Computed values

gold(I) sulfide (Au2S) (Pn-3m, no. 224) was studied in WC (remark: doubtful: the result may owe much to the strain of another method's geometry), where its computed Eg equals 1.81 eV.

Within MS0, Ga7P5Sb2 (R3m, no. 160) (remark: doubtful: the gap is so narrow that the bands may be crossed or inverted) is found to have a computed Eg of 0.11 eV.

gallium monoxide (GaO) (Imm2, no. 44) (-0.5% uniaxial strain along [010]) was studied in revPBE0, where its computed Eg equals 3.58 eV.

AgBiF4 (I4_1/amd, no. 141) was studied in CAM-B3LYP, where its computed Eg equals 8.02 eV.

magnesium boron nitride (Mg3BN3) (P4/mmm, no. 123) (+1% uniaxial strain along [001]) was studied in r²SCANh, where its computed Eg equals 1.38 eV.

When CsPbCO3F (P-6m2) is measured, the optical gap is 4.15 eV (at an unstated temperature, by UV-visible diffuse reflectance). CsPbCO3F (P-6m2) was studied in PBEsol0, where its computed Eg equals 5.41 eV.

Experiment gives Cd2O4Pb (amorphous) an optical gap of 1.8 eV. Cd2O4Pb (C2/m, no. 12) was studied in HISS+SOC, where its computed Eg equals 1.95 eV.

Within HISS, AsSb3Se4Te2 (Pm) is found to have a computed Eg of 0.64 eV.

Within SCAN, C2NbW (Amm2, no. 38) (on the lattice of WMoC2) is found to have a computed Eg of 0.00 eV.

Within DFT-HSE06, half-Heusler MgPtSb (F-43m, no. 216) (+1% biaxial strain in the (110) plane) is found to have a computed Eg of 0.00 eV.

Measurements on ZnV2O6 (C2/m) at ambient pressure find a band gap of 2.09 eV (powder, diffuse reflectance). zinc metavanadate (ZnV2O6) (Amm2, no. 38) (at 4 GPa) was studied in DFT-HSE06, where its computed Eg equals 3.26 eV.

Cd2HgSe3 (Cc, no. 9) (-1.5% biaxial strain in the (001) plane) was studied in HSEsol, where its computed Eg equals 0.85 eV.

CdI2-type silicon disulfide (P-3m1, no. 164) (+2.4% shear strain between [11-20] and [0001]) was studied in LDA (VWN), where its computed Eg equals 1.21 eV.

Within DFT (LDA), F6NbZn (P312, no. 149) (at 20 GPa) is found to have a computed Eg of 0.00 eV.

Experiment gives HfO2 (phase not stated) a band gap of 6.0 eV. HfO2 (P42/nmc) was studied in DFT-HSE06, where its computed Eg equals 6.38 eV.

Within HSE12s, C3Mo2W (Amm2, no. 38) is found to have a computed Eg of 0.00 eV.

LuGa2Ge2 (I4/mmm) was studied in BEEF-vdW, where its computed Eg equals 0.00 eV.

Within DD-RSH-CAM, CaCdOTe (P6_3mc, no. 186) is found to have a computed Eg of 1.78 eV.

Au2In3Ag (R3m) was studied in DFT-HSE06, where its computed Eg equals 0.00 eV.

Within DFT-r2SCAN, PbZn3S4 (I-42m) is found to have a computed Eg of 1.63 eV.

AsCsMg2NaSb (Imm2, no. 44) was studied in DD-RSH-CAM, where its computed Eg equals 1.64 eV.

As3In4Sb (P3m1, no. 156) was studied in DFT-HSE06, where its computed Eg equals 0.00 eV.

antifluorite distrontium silicide was studied in DFT-PBEsol, where its computed Eg equals 0.24 eV.

Ge3Si3Sn2 (Pm, no. 6) (+2% uniaxial strain along [001], other dimensions held) was studied in DFT-HSE06, where its computed Eg equals 0.40 eV.